First-principles data

aluminium monoselenide [Fm-3m, #225]
functional: HSE
calculated band gap: 0.00 eV

Ti2CoSb [P21/m]
functional: DFT-LDA
calculated band gap: 0.00 eV

NaPoSe2 [I4_1/amd, #141]
functional: mTASK
calculated band gap: 0.00 eV

UBiTe (uranium bismuth telluride) [P4/nmm, #129]
functional: GGA-PBEsol
calculated band gap: 0.00 eV

Mo-Co-Pt compound Mo2CoPt [I4/mmm, #139]
functional: PBEsol+DMFT
calculated band gap: 0.00 eV

Hf2IrPdSi2 (hafnium iridium palladium silicide) [P2_1/c, #14], superlattice, 2/2 stacking
functional: HISS
calculated band gap: 0.00 eV

Ag-La-Pt-Al compound AgLaPt2Al2 [P-3m1, #164]
functional: optB88-vdW
calculated band gap: 0.00 eV

ordered Ta0.5Nb0.5PtSe3Te [P3m1, #156], superlattice, 2/2 stacking
functional: HSE06+D3(BJ)
calculated band gap: 0.00 eV

BaSrMg6Ag4 [Pmmm], 1 + 1 superlattice
functional: LDA (VWN)
calculated band gap: 0.00 eV

FeCoRuGe (iron cobalt ruthenium germanide) [P3m1, #156], superlattice, 3/3 stacking
functional: TM
calculated band gap: 0.00 eV

tin(II) selenide [P2_1/m, #11]
functional: GW (G0W0@PBEsol)
calculated band gap: 0.49 eV
experiment: SnSe (orthorhombic distorted rocksalt): band gap 0.9 eV

Sc-Ti-Au compound ScTiAu2 [Pmm2, #25], superlattice, 1/1 stacking
functional: HSEsol
calculated band gap: 0.00 eV

Co2CuPtNi2Si6 [Pc, #7], superlattice, 2/2 stacking
functional: r²SCAN
calculated band gap: 0.00 eV

Zr6MnInBi [P-6]
functional: revTPSS
calculated band gap: 0.00 eV

ordered Sn0.5Ge0.5SiC [I-4m2, #119], superlattice, 1/1 stacking
functional: HSE
calculated band gap: 0.00 eV

SrSbO2Cl [P2_1/m, #11]
functional: DD-RSH-CAM
calculated band gap: 5.67 eV

MgIrRuCoC [Pmm2], 2 + 2 superlattice
functional: HSE
calculated band gap: 0.00 eV

CsCu2Cl2I [P2_1/m, #11]
functional: r2SCAN+rVV10
calculated band gap: 2.41 eV

ordered TiZn0.5Cd0.5Mg2 [P4/mmm, #123], superlattice, 1/1 stacking
functional: TASK
remark: not the ground state
calculated band gap: 0.00 eV

Fe2KSe2 (iron potassium selenide) [I4/mmm, #139]
functional: PBEsol+DMFT
calculated band gap: 0.00 eV

rutile titania [P4_2/mnm, #136]
functional: GGA-PBEsol
calculated band gap: 1.87 eV
experiment: band gap 3.0 eV (rutile)

Y-Ni-Au compound Y2Ni2Au [Cmmm, #65]
functional: GGA-PBEsol
calculated band gap: 0.00 eV

ordered Si0.5Ge0.5O2 [I-4, #82], superlattice, 1/1 stacking
functional: GGA-PBEsol
remark: doubtful: two programs disagree under PBEsol
calculated band gap: 4.75 eV

MnNiSe2 (manganese nickel selenide) [P-4m2, #115]
functional: HSE
calculated band gap: 0.00 eV

ZnCdC2N4 [R-3m], 1 + 1 superlattice
functional: HSE
calculated band gap: 3.51 eV

C54-titanium disilicide
functional: r2SCAN+D3(BJ)+SOC
calculated band gap: 0.00 eV
experiment: band gap 0 eV (a metal, no gap)

Ba-Li-Ga compound BaLi2Ga [R-3m, #166]
functional: r²SCAN
calculated band gap: 0.00 eV

B2 MgLi [Pm-3m]
functional: LAK
calculated band gap: 0.00 eV

CaNiPdGeSi [P4/nmm, #129], superlattice, 1/1 stacking
functional: HSE
calculated band gap: 0.00 eV

PbSnSe2 (lead tin selenide), sheet, bilayer, twist angle 180°, Pb above subsurface Se
functional: r²SCAN
calculated band gap: 0.00 eV

stannite copper cadmium germanium selenide [I-42m, #121]
functional: r²SCAN
calculated band gap: 0.15 eV
experiment: band gap 1.29 eV (stannite, 300 K, indirect)

Pt5Pb [Cmmm]
functional: GGA-PBEsol
calculated band gap: 0.00 eV